Simulation summary

At the r²SCAN level, hexagonal MoN (#194) (+2.4% biaxial strain in the (11-20) plane, other dimensions held) shows a theoretical bandgap of 0.00 eV. As measured, unstrained MoN (P63mc) has a band gap of 0 eV (a metal, no gap).